Simulation summary

We ran r²SCAN+U on K2FeAlO4 (space group No. 29) and found that its E_form is -2.31 eV per atom.

We ran rev-vdW-DF2 on MoBSe3 (space group No. 164) and found that its E_form is -0.47 eV per atom.

We ran rev-vdW-DF2 on calcium telluride (CaTe) (space group No. 194) and found that its E_form is -1.67 eV per atom. Experiment gives CaTe (Fm-3m) a formation enthalpy of -1.41 eV/atom.

We ran r²SCAN+rVV10 on Zn11SiTe8Se4 (space group No. 1) and found that its E_form is -0.51 eV per atom.

When C4H4I2 (space group No. 2) is calculated with r²SCAN+rVV10, the E_form is 0.17 eV per atom.

We ran DFT (r2SCAN) on Ba2PbTiO6 (space group Cm) and found that its E_form is -2.64 eV per atom.

We ran r²SCAN+U on RbBaBiF6 (space group No. 8) and found that its E_form is -3.24 eV per atom.

When Li6Sr2PbO6 (space group No. 148) is calculated with DFT-PBEsol, the E_form is -1.95 eV per atom.

When yttrium sesquitelluride (Y2Te3) (space group No. 12) is calculated with r²SCAN+rVV10, the E_form is -1.60 eV per atom.

When Nb3MoCrSiB2 (space group No. 42) is calculated with DFT (r2SCAN), the E_form is -0.62 eV per atom.

When Ba3Hf2Nb2O12 (space group No. 224) is calculated with hybrid DFT (HSE06), the E_form is -3.20 eV per atom.

When ordered Cs0.5Rb0.5SnI2Br (space group No. 4) is calculated with r²SCAN+rVV10, the E_form is -1.13 eV per atom.

We ran DFT (r2SCAN) on PtV2O6 (space group P-1) and found that its E_form is -2.01 eV per atom.

When NiGa16Sn7O40 (space group No. 25) is calculated with r²SCANh, the E_form is -1.87 eV per atom.

When InSbSe2 (space group No. 166) is calculated with r²SCAN+rVV10, the E_form is -0.32 eV per atom.

We ran DFT (r2SCAN) on CaIr2Si (space group Cmcm) and found that its E_form is -0.54 eV per atom.

We ran r²SCAN+U+rVV10 on Co16MoO4(TeO6)4(TeO3)3 (space group No. 1) and found that its E_form is -1.29 eV per atom.

When CsSn7Se8S6 (space group No. 148) is calculated with r²SCAN+rVV10, the E_form is -0.54 eV per atom.

We ran DFT (r2SCAN) on Ag3PSe4 (space group No. 31) and found that its E_form is -0.16 eV per atom.

When potassium dimolybdate (K2Mo2O7) (space group No. 64) is calculated with DFT (r2SCAN), the E_form is -2.24 eV per atom.

When NiIr3 (space group No. 194) is calculated with DFT (r2SCAN), the E_form is 0.09 eV per atom.

We ran DFT (r2SCAN) on Ta4CN3 (space group P63/mmc) and found that its E_form is -1.07 eV per atom.

We ran hybrid DFT (HSE06) on AcTaO4 (space group No. 62) and found that its E_form is -3.35 eV per atom.

We ran DFT (r2SCAN) on scheelite-type calcium molybdate (space group No. 88) and found that its E_form is -2.75 eV per atom. Experimentally, it has a formation enthalpy of -1545 kJ/mol (298.15 K, solution calorimetry and solubility).